According to DFT-PBEsol, B3 aluminum antimonide (+3% strain applied along the [001] axis) has a crystallographic density Dx of 4.192 g/cm3, a nearest-neighbor distance averaged over all atoms of 2.676 Å, a shortest Sb nearest-neighbour distance of 2.676 Å, a maximum distance from Sb to its first-shell neighbors of 2.676 Å and an average transverse strain of -0.946 %. As measured, unstrained AlSb (sphalerite, F-43m) has a density of 4.218 g/cm³. At the DFT-r2SCAN level, ellisite (Tl3AsS3) (R3m) shows a CBM effective mass of 0.43 m₀. According to PET-MAD-S 1.6 (machine-learned potential), SrLuAl4Ge4 (No. 10) (+0.8% isotropic strain within the (001) plane) has a strain energy Es of 1.101 meV atom⁻¹ and a half-trace of the in-plane stress tensor (compression negative) of 1.016 GPa. At the DFT-r2SCAN level, sigma-Ta2Al (No. 136) shows a lattice parameter a of 9.904 Å, a unit-cell parameter c of 5.196 Å, a crystallographic density Dx of 12.67 g/cm3, a nearest-neighbor distance averaged over all atoms of 2.655 Å, a shortest Al nearest-neighbour distance of 2.680 Å and a maximum distance from Al to its first-shell neighbors of 3.065 Å. Measurements on it find a = 9.828, c = 5.232 Å (Nb2Al type) and a density of 12.774 g/cm³ (X-ray). According to Stillinger-Weber (force field), Zn6S3SeTe2 (No. 156) (under biaxial strain of +1.6% in the (0001) plane, other dimensions fixed) has a strain energy Es of 9.130 meV atom⁻¹ and a half-trace of the in-plane stress tensor (compression negative) of 3.718 GPa. According to DFT-PBE, TaVCN (No. 25) (+0.75% strain applied along the [100] axis) has an average volume per atom of 10.2 Å³ per atom. At the LDA (VWN) level, cubic Laves phase NbCo2 (remark: doubtful) shows a magnetization M of 0.00 μ_B/atom. According to GLLB-SC, PbSi9 (No. 82) has a directional harmonic mean hole mass ⟨1/mh*⟩⁻¹ of 0.224 m₀. According to DFT (LDA), RbCdSb (No. 129) (+2.4% isotropic strain within the (001) plane) (remark: doubtful) has a strain energy Es of 5.890 meV atom⁻¹. At the HSE06@PBE level, zinc-blende indium phosphide shows a calculated band-gap energy of 1.12 eV. As measured, it has a band gap of 1.3 eV (sphalerite). According to DFT-PBEsol, TaNbO5 (No. 10) (remark: doubtful) has a CBM effective mass of 0.71 m₀. According to PW91, TiWO5 (I4mm) (remark: doubtful) has a CBM effective mass of 0.37 m₀. According to PBE+U, NaCuFeF6 (No. 150) has a magnetization M of 0.44 μ_B/atom. According to DFT-PBEsol, Al6Sb5As (Pm) has a CBM effective mass of 0.13 m₀. According to PET-OMat-S (machine-learned potential), Hg2STe (No. 160) has a lowest ω_opt(Γ) (< 0 if imaginary) of 17.90 cm⁻¹. At the DFT-PBE level, Sn (tin) (No. 148) shows a DOS near EF (about ±0.2 eV) of 0.228 states/eV per atom. At the SCAN level, Hg4SeTe3 (No. 156) shows an average volume per atom of 33.0 Å³ per atom. At the DFT-PBEsol level, HfZrO4 (HZO) (No. 4) (-1.2% isotropic strain within the (001) plane) shows an average volume per atom of 11.3 Å³ per atom. At the DFT-PBEsol level, GaRu2Al (No. 225) (at the lattice parameters of GaNi2Al) (remark: without LO-TO splitting) shows a highest phonon wavenumber at q = 0 (without LO–TO splitting) of 397 cm⁻¹. At the HSE06@PBE level, a nanosheet of ZrPtS2Se2 shows a calculated band-gap energy of 1.35 eV. At the DFT-PBEsol level, SnSiO4 (No. 20) (+1% isotropic strain within the (001) plane) (remark: doubtful) shows a directional harmonic mean hole mass ⟨1/mh*⟩⁻¹ of 3.831 m₀. According to DFT (LDA), K (Im-3m) has an average volume per atom of 58.5 Å³ per atom. In experiments on it, the volume is 72.23 Å³/atom (78 K, diffraction). According to HSE06@PBE, a nanosheet of Bi2Sb2Te3Se3 (biaxial in-plane strain ε = -0.8%) has a calculated band-gap energy of 0.80 eV. According to PET-OMat-S (machine-learned potential), MnCoPt3Pd3 (No. 115) (-3.6% strain applied along the [001] axis) has an average volume per atom of 14.7 Å³ per atom. According to PET-OMAD-S+D3(BJ) (machine-learned potential), Al4Se3S (No. 156) has a heat of formation of -0.66 eV/atom. According to DFT-PBEsol, CsGaOTe (No. 25) has a crystallographic density Dx of 4.992 g/cm3, a nearest-neighbor distance averaged over all atoms of 2.374 Å, a lattice parameter a of 3.302 Å, a b-axis length of 4.997 Å, a unit-cell parameter c of 6.981 Å and a mean distance d_avg of the 2 nearest atoms from the Te site of 2.752 Å. According to rev-vdW-DF2, Cr2SeTe (No. 99) (+0.8% strain applied along the [100] axis) has a DOS near EF (about ±0.2 eV) of 0.774 states/eV per atom, a mean Fermi velocity ⟨vF⟩ of 2.223 10⁵ m/s, a degree of spin polarisation around EF of 46.10 %, a largest atomic spin magnetic moment of 0.391 μ_B, a strain energy Es of 0.109 meV atom⁻¹ and a σ_uniaxial (tensile > 0) of 0.095 GPa. According to DFT-r2SCAN, Hf2SSe3 (P-3m1) (P-3m1 order with 25% unlike pairs) has a CBM effective mass of 0.47 m₀. At the DFT-PBE level, NbSe2F (No. 38) (at 6 GPa) shows an average volume per atom of 24.8 Å³ per atom. According to PET-OMat-S (machine-learned potential), tausonite (strontium titanate) (at the lattice parameters of CaTiO3) has a shear modulus (VRH average) of 119.7 GPa, a VRH Young's modulus of 299.6 GPa, an elastic stiffness coefficient c11 of 371.9 GPa, an elastic stiffness coefficient c12 of 115.4 GPa, an elastic stiffness coefficient c44 of 114.3 GPa and a Poisson's ratio (Voigt–Reuss–Hill average) of 0.252. When SrTiO3 (perovskite, Pm-3m) is measured, the shear modulus is 117 GPa (isotropic aggregate). When unstrained SrTiO3 (Pm-3m) is measured, the Young's modulus is 267 GPa and the Poisson's ratio is 0.23. When unstrained SrTiO3 (cubic perovskite, Pm-3m) is measured, the C12 is 103 GPa. When unstrained SrTiO3 (cubic, Pm-3m) is measured, the C11 is 316 GPa (single crystal, 298 K, adiabatic) and the C44 is 121.5 GPa (single crystal, 298 K, adiabatic). At the SevenNet-0+D3(BJ) (machine-learned potential) level, MgZnRh4O8 (No. 216) shows an elastic stiffness coefficient c11 of 153.6 GPa, an elastic stiffness coefficient c12 of 157.6 GPa and an elastic stiffness coefficient c44 of 30.56 GPa. At the rev-vdW-DF2 level, TiSeTe (P-6m2) shows an average volume per atom of 24.4 Å³ per atom.